With GW (G0W0@LDA), we obtain for InAlSb2 in P-4m2 (at 4 GPa) a computed E$_{g}$ (direct) of 1.575 eV.
With PBE+U, we obtain for Sr$_{3}$MnSi$_{2}$O$_{8}$ in #15 a lattice parameter a of 9.733 Å, a length of lattice vector b of 5.572 Å, a c-axis lattice parameter of 14.13 Å and a β (conventional cell) of 91.20 °.
Calculations on Na5CoSO2 in P4/mmm (-1% biaxial strain in the (001) plane) with vdW-DF-cx yield a max. atomic spin moment m$_{s}$ of 1.701 μB.
With DFT (PBE), we obtain for Rb$_{2}$MnSe$_{2}$ in #72 (+2.4% biaxial strain in the (100) plane) a volume per atom of 35.2 A^3/atom. In experiments on unstrained Rb2MnSe2 (Ibam), the volume is 33.13 Å³/atom (diffraction).
With MACE-MPA-0 (machine-learned potential), we obtain for ZnSnO3 in Cm a volume per atom of 13.1 A^3/atom.
With DFT (LDA), we obtain for InGaNAs in #156 a computed bandgap of 0.00 eV.
With DFT (PBEsol), we obtain for Cd$_{3}$PSb in #25 a volume per atom of 26.2 A^3/atom.
Calculations on a sheet of HAlO2 (+1.2% uniaxial strain in its plane, at right angles to a shortest lattice vector) with r²SCAN+D4 (remark: doubtful: the differences between the cells may be largely numerical noise or rounding) yield a m$_{h}$* (harmonic average over directions) of 0.765 m₀.
With WC, we obtain for Ge$_{5}$SiN$_{8}$ in #6 (+1.2% shear strain between [010] and [001]) a computed bandgap of 2.24 eV.
With DFT (PBEsol), we obtain for B3 aluminium antimonide a formation energy from the elements of -0.11 eV/atom. In the lab, it shows a formation enthalpy of -50.2 kJ/mol (cubic, 298 K).
Calculations on rocksalt germanium monotelluride with GW (G0W0@PBEsol) yield a computed bandgap of 0.38 eV. In the lab, GeTe (R3m) shows an optical gap of 0.8 eV (crystalline, approximate absorption edge, probably Burstein-shifted above the true gap).
Calculations on L12 FeNi3 in Pm-3m (+1.5% uniaxial strain along [001]) with EAM (force field) yield a strain energy of 1.722 meV/atom and a σ (uniaxial, tension positive) of 3.594 GPa.
With revPBE+D3(BJ), we obtain for a 2D sheet of BiSb$_{5}$Se$_{3}$Te$_{6}$ (+1.5% uniaxial strain along a shortest lattice vector, other dimensions held) a m$_{h}$* (harmonic average over directions) of 0.414 m₀.
With DFT (PBEsol), we obtain for TiMoN in #109 a density of states within about 0.4 eV of the Fermi energy of 0.714 states/eV per atom and a total energy with respect to the I$\bar{4}$m2-ordered phase of -12.70 meV/atom.
Calculations on HfZr$_{2}$TiN$_{4}$ in #25 with SCAN yield a computed bandgap of 0.00 eV.
With DFT (r2SCAN), we obtain for Sr2HgB2O6 in R-3m a computed bandgap of 1.91 eV.